Computed values

Si3TaTi2 (P2/m) by optB88-vdW → density of states within about 0.2 eV of the Fermi energy 0.658 states/eV per atom
NV2Zr (Cmmm) by rMS-RPBEl → density of states within about 0.2 eV of the Fermi energy 0.968 states/eV per atom, Fermi velocity averaged over the Fermi surface 2.080 10⁵ m/s
BMg2OSc6 (Fm-3m) by MS0 (remark: doubtful: the average over energy may be far from the value at the Fermi level itself, and can even change the other way) → density of states within about 0.2 eV of the Fermi energy 0.926 states/eV per atom
Mn3Sn (Pm-3m) by LDA (remark: not the ground state) → density of states within about 0.2 eV of the Fermi energy 1.012 states/eV per atom, Fermi velocity averaged over the Fermi surface 1.695 10⁵ m/s, spin polarization near the Fermi level -59.54 %, highest spin magnetic moment among all atomic sites 3.086 μ_B; vs measured: Mn3Sn (hexagonal, AB-stacked breathing kagome, P63/mmc): ordered moment = 3 μB (for Mn, neutron diffraction)
CrB-type vanadium monoboride by HSE06 → density of states within about 0.2 eV of the Fermi energy 0.213 states/eV per atom, Fermi velocity averaged over the Fermi surface 4.827 10⁵ m/s
OZr2 (P42/mnm) by OFR2 → density of states within about 0.2 eV of the Fermi energy 0.510 states/eV per atom
CaLaNi2Si4 (Amm2) by r2SCAN → density of states within about 0.2 eV of the Fermi energy 0.396 states/eV per atom
MgSc2Ta (Cmmm) by PBEsol → density of states within about 0.2 eV of the Fermi energy 1.155 states/eV per atom, Fermi velocity averaged over the Fermi surface 2.488 10⁵ m/s, direction-averaged Drude plasma frequency 3.728 eV, ρ0λ averaged over transport directions 12.04 10⁻¹⁶ Ω m²
NiSi2V2 (P4/mbm) by HSE06 → density of states within about 0.2 eV of the Fermi energy 0.644 states/eV per atom, shear modulus (VRH average) 118.4 GPa, Young's modulus E in the Hill approximation 297.8 GPa, single-crystal elastic constant C11 341.0 GPa, single-crystal elastic constant C12 126.5 GPa, single-crystal elastic constant C13 162.1 GPa
δ-Al3Ni2 (P-3m1), +2.25% shear, axes [0001] and [11-20] by PBEsol → density of states within about 0.2 eV of the Fermi energy 0.261 states/eV per atom, strain-induced change in total energy 1.946 meV atom⁻¹, τ_shear 2.100 GPa
Al2LaRu2 (I4/mmm), in the LaRu2Ga2 lattice by HSE06 → density of states within about 0.2 eV of the Fermi energy 0.318 states/eV per atom
Ag2AuSc (I4/mmm) by HSE06 → density of states within about 0.2 eV of the Fermi energy 0.292 states/eV per atom, Fermi velocity averaged over the Fermi surface 7.514 10⁵ m/s
WAs2 (C2/m), +1% biaxial strain in the (001) plane, other dimensions held by MS-B86bl → density of states within about 0.2 eV of the Fermi energy 0.387 states/eV per atom, strain-induced change in total energy 3.714 meV atom⁻¹, average in-plane stress (tensile positive) 3.499 GPa
ordered Ta3Mo0.5W1.5 (Amm2) by r2SCAN+D3(BJ) → density of states within about 0.2 eV of the Fermi energy 0.794 states/eV per atom
Co3IrNb2 (R-3m) by r2SCAN+rVV10 → density of states within about 0.2 eV of the Fermi energy 1.455 states/eV per atom
Ge3SnTe4 (I-42m), on the lattice of Cd3SnTe4 by MGGAC → density of states within about 0.2 eV of the Fermi energy 0.200 states/eV per atom